[r²SCAN] Au13Ag3 (space group Amm2), neutral Ag-on-Au antisite (site 7 of 7), 32-atom cell, Au-rich: E_f = 0.10 eV
[HSE] WZ InP: calculated largest eigenvalue gap in the neighborhood of the Fermi level = 1.424 eV, calculated E_gap (HOMO-LUMO) = 1.424 eV; vs lab value: InP (P63mc): band gap 1.42 eV (nanostructure, 300 K, photoluminescence)
[r²SCAN] Ga3Fe (space group P42/mnm), In(Ga) (3-fold site), on 1 of 24 sublattice sites: lattice parameter a = 6.201 Å, length of lattice vector c = 6.556 Å, avg. dopant–NN distance (3 neighbors) = 2.548 Å, volume change per atom = 1.438 %
[rVV10] Mn2CaI6 (space group P-31m), S(I), on 1 of 18 sublattice sites: total magnetic moment per cell = 29 Bohr magnetons, largest atomic spin magnetic moment = 4.517 Bohr magnetons
[HSE] Ba2Pt6AlP (space group R-3m), (11-20) surface, 9.8 Å film: calculated E_gap = 0.00 eV
[HSE] VZnF5 (space group C2/c): calculated largest eigenvalue gap in the neighborhood of the Fermi level = 3.535 eV, calculated E_gap (HOMO-LUMO) = 3.535 eV, largest atomic spin magnetic moment = 1.641 Bohr magnetons
[HSE] spinel SnGe2N4, neutral V(Sn), calculated in a cell of 28 atoms: calculated largest eigenvalue gap in the neighborhood of the Fermi level = 1.884 eV, calculated E_gap (HOMO-LUMO) = 1.884 eV
[HSE] Sr4Mg3Ag, (110) film, about 11 Å thick (on the ordered crystal's own axes), with Ca for the outermost Sr: E_vac − EF = 2.82 eV
[GGA-PBEsol] Sc4Y (space group I4/mmm), neutral Y(Sc) (next to 12 Sc), 25-site supercell, μ_Y at the Y-rich limit: E_f = 0.12 eV
[GGA-PBEsol] SnHgS2 (space group R-3m), (11-20) surface, 3.6 Å film: conduction band minimum below the vacuum level = 3.81 eV
[r²SCAN] HfZrTi2Si8 (space group Pmm2), neutral Ti vacancy (site 1 of 2), 48-atom cell: average outward relaxation of the first-neighbor shell around the defect = -0.091 Å, largest displacement of a host atom = 0.128 Å
[TM] Al4RhRu3 (space group P4/mmm), Sn(Al) (next to 4 Rh and 4 Ru), on 1 of 16 sublattice sites (remark: doubtful: it includes the strain energy of another functional's geometry): substitutional energy = 1.02 eV
[optPBE-vdW] LiMnPO5 (space group P-1): largest atomic spin magnetic moment = 2.444 Bohr magnetons
[r²SCAN+D3(BJ)-ATM] AgYLaCa (space group P4mm) (remark: doubtful): average Fermi velocity = 2.465 10⁵ m/s
[PBEsol+D3(BJ)] MgCu2I4 (space group I-42m): G_Hill = 10.76 GPa, polycrystalline Young's modulus (Hill) = 28.88 GPa, C11 = 42.36 GPa, C12 = 29.38 GPa, C13 = 25.63 GPa, C33 = 32.73 GPa
[r²SCAN+SOC] Ni3RuLa2 (space group R-3m), Ca(La), on 1 of 8 sublattice sites: electronic DOS in a window of about ±0.4 eV centered on the Fermi energy = 0.787 states/eV per atom
[GGA-PBEsol] Co2Mn3, (001) thin film, thickness ≈ 9 Å, indexed as {11-21} in the underlying hexagonal cell (remark: doubtful): lattice parameter a = 4.250 Å, b lattice parameter = 8.135 Å, mean nearest-neighbour distance = 2.308 Å, height difference Δz between the highest and lowest atoms = 8.008 Å
[r²SCAN] U2Ir2In (space group P4/mbm), Sn substituting for In, 1 in 6 (remark: doubtful: it includes the strain energy of another functional's geometry): substitutional energy = -0.20 eV
[GGA-PBEsol] Co (space group P6/mmm), (0001) surface, 8.0 Å film: mean nearest-neighbour distance = 2.259 Å, slab thickness d between the centres of the outermost atoms = 6.894 Å, minimum interatomic distance = 2.253 Å
[HISS] YbCs2Cl4(100) surface (space group I4/mmm), 10.6 Å thick film: conduction band minimum below the vacuum level = 1.03 eV
[HSE06+D3(BJ)] SnZrS2Se2 (space group C2/m), Te(Se) (next to 1 Sn and 2 Zr), on 1 of 8 sublattice sites: calculated E_gap (HOMO-LUMO) = 0.075 eV
[HSE] BiMnS2Br(100) surface (space group C2/m), 18.7 Å thick film (remark: not the ground state): largest atomic spin magnetic moment = 4.630 Bohr magnetons
[BEEF-vdW] Fe2LaCaO6 (space group Pmn21), Y(La), on 1 of 4 sublattice sites (remark: doubtful: it includes the strain energy of another functional's geometry): substitutional energy = 0.25 eV
[r²SCAN] beta-AuTi3, Co(Au), 12.5% Co doping: electronic DOS in a window of about ±0.4 eV centered on the Fermi energy = 1.069 states/eV per atom